Ga₃Al₄P₃Sb₄ in Cm, neutral antimony vacancy defect (site 1 of 4), simulation box of 42 atoms
functional: hybrid DFT (HSE06)
theoretical largest eigenvalue gap in the neighborhood of the Fermi level: 0.616 eV
theoretical HOMO-LUMO energy gap ΔEHL: 0.000 eV

In₂CdGa₅Se₆S₂ in Cm, middle pair
functional: SCAN+rVV10
theoretical largest eigenvalue gap in the neighborhood of the Fermi level: 0.631 eV
theoretical HOMO-LUMO energy gap ΔEHL: 0.000 eV

BaAu₂SiS₃Se in P1, phosphorus-on-sulfur substitution (site 3 of 3), 16.7% P doping
functional: TASK
theoretical largest eigenvalue gap in the neighborhood of the Fermi level: 1.681 eV
theoretical HOMO-LUMO energy gap ΔEHL: 0.000 eV

BiTaO₄ in P1̄
functional: r2SCAN+rVV10
theoretical largest eigenvalue gap in the neighborhood of the Fermi level: 3.323 eV
theoretical HOMO-LUMO energy gap ΔEHL: 3.323 eV
expt.: band gap = 3.06 eV (powder, UV-vis diffuse reflectance)